According to r2SCAN+U, WFeCa₂O₆ (P1) has a theoretical bandgap of 1.8 eV. According to r²SCAN, RhCoZr₂ (Pmc2₁) has a largest sphere-integrated spin magnetisation of 0.83 μB and an energy difference E_non-AM − EAM between the most stable non-altermagnetic and altermagnetic orders of -18 meV per magnetic atom. According to r2SCAN+rVV10, FeNi₂Te₆ (C2/m) has a number of 5p electrons per tellurium atom in filled states of 4.2 and a tellurium 5p band centre (filled states only, Fermi level at zero) of -3.52 eV. According to r2SCAN+U, UBa₃Li₂O₆ (C2/m) has a largest sphere-integrated spin magnetisation of 0.90 μB. According to r2SCAN+rVV10, Ba₂CN₂Br₂ (C2/m) has a C–N nearest-neighbor distance of 1.23 Å, a Ba–N nearest-neighbor distance of 2.78 Å and a Ba–Br nearest-neighbor distance of 3.25 Å. According to r²SCAN, Cu₆La₅O₄S₇ (Imma) has a 5d-projected local density of states at the Fermi level per eV per lanthanum atom of 0.025, a 4f-projected local density of states at the Fermi level per eV per lanthanum atom of 0.017, a 3d-projected local density of states at the Fermi level per eV per copper atom of 0.36, a 2p-projected local density of states at the Fermi level per eV per oxygen atom of 0.016 and a 3p-projected local density of states at the Fermi level per eV per sulfur atom of 0.36. According to r²SCAN, Ga₂InZn₃ (C2/m) has a Zn–Ga nearest-neighbor distance of 2.52 Å, a shortest Zn–Zn bond length of 2.52 Å and a Zn–In nearest-neighbor distance of 2.88 Å. According to r2SCAN+rVV10, RbBrCl (I4/mmm) has a m*_DOS (electrons) of 2.3 m0, an effective DOS Nc (T = 300 K) of 8.7e+19 cm^-3, an energy separation to the next conduction band of 2.35 eV, a hole effective mass of 2.4 m0, a hole density-of-states effective mass of 11 m0 and a 300 K effective density of valence-band states NV of 9e+20 cm^-3. According to r²SCAN, GaZn₆Cu (P4/mmm) has an Im ε_inter at ħω = 3 eV of 10 and an Im ε_inter at ħω = 5 eV of 2.7. According to r2SCAN+rVV10, zirconium(IV) molybdate (ZrMo₂O₈) (C2/m) has a C46 of -18.1 GPa. At the r2SCAN+rVV10 level, AuO (P2₁/c) shows a [101̄] hole mass of 0.38 m0, a hole effective mass along the b axis of 0.68 m0 and a m* of holes at 27° from the normal to (100) of 3.2 m0. According to r²SCAN, Zn₅Au₆Cu (Cmmm) has an Au–Zn nearest-neighbor distance of 2.69 Å and a Cu–Au nearest-neighbor distance of 2.70 Å. At the r²SCAN level, Zn₇Sr₃Ba₂ (P6̄2m) shows a ΔHf of -0.2 eV atom⁻¹. According to r2SCAN+rVV10, CaAgHgCl5 (C2/c) has a number of 4d electrons per silver atom in filled states of 9.9, an occupied Ag 4d band center relative to the valence band maximum of -1.58 eV, a number of 5d electrons per mercury atom in filled states of 9.9, an occupied Hg 5d band center relative to the valence band maximum of -5.81 eV, a number of 3p electrons per chlorine atom in filled states of 5.7 and an occupied Cl 3p band center relative to the valence band maximum of -2.18 eV. According to r²SCAN, Cu₅Ir (C2/m) has a number of 5d electrons per iridium atom in filled states of 8.2, an iridium 5d band centre (filled states only, Fermi level at zero) of -3.18 eV, a number of 3d electrons per copper atom in filled states of 9.8 and a copper 3d band centre (filled states only, Fermi level at zero) of -2.98 eV. At the r²SCAN level, Cu₂PrSi₂ (I4/mmm) shows a plasma energy ħω_p of 5.28 eV, a root-mean-square Fermi velocity of 8.67 ×10⁵ m/s, an interconnect figure of merit ρλ of 15.6 ×10⁻¹⁶ Ω m², a smallest intraband plasma frequency of 5.25 eV, a plasma frequency along the direction where it is highest of 5.33 eV and a best-axis ρλ of 14.4 ×10⁻¹⁶ Ω m². At the r²SCAN level, Ga₅RhCa (P4/mmm) shows a C_abs/V of a small sphere in water (400–700 nm) of 13 μm²/μm³ and a C_abs/V of a small sphere in water (700–1350 nm) of 3.9 μm²/μm³. At the r²SCAN level, Ti3AuC (P21/m) shows a mean Ti Bader volume of 11.3 Å³, a mean Au Bader volume of 25.0 Å³ and a mean C Bader volume of 13.3 Å³. According to r²SCAN, cerium oxytelluride (Ce₂O₂Te) (I4/mmm) has a Ce spin moment magnitude (with SOC) of 0.91 μB and a total spin moment (SOC included) of 1.98 μB per formula unit. According to r²SCAN, Ni7AlAs2 (I4/mmm) has an Im ε_inter at ħω = 3 eV of 9.4 and an Im ε_inter at ħω = 5 eV of 6.2. At the r2SCAN+U level, V₂Fe₂PbO₈F₂ (C2/m) shows a V/N of 13 Å³/atom. In experiments on V2Fe2PbO8F2 (C2/m), the volume is 13.29 Å³/atom (diffraction). At the r2SCAN+rVV10 level, C₃H₆N₂O₄ (P2₁/c) shows a C46 of -1.2 GPa. At the r²SCAN level, GaMn₂ (Pnma) (remark: metallic, and in good metals electrons carry most of the heat) shows a bulk-to-shear modulus ratio of 1.44, a longitudinal speed of sound of 4.63 km/s, a transverse sound velocity of 2.78 km/s, a vm of 3.07 km/s, a ΘD of 376 K and a minimum lattice thermal conductivity of 0.96 W/mK. According to r²SCAN, Sc2Ni3P4 (P-4m2) has a bulk modulus of 153 GPa.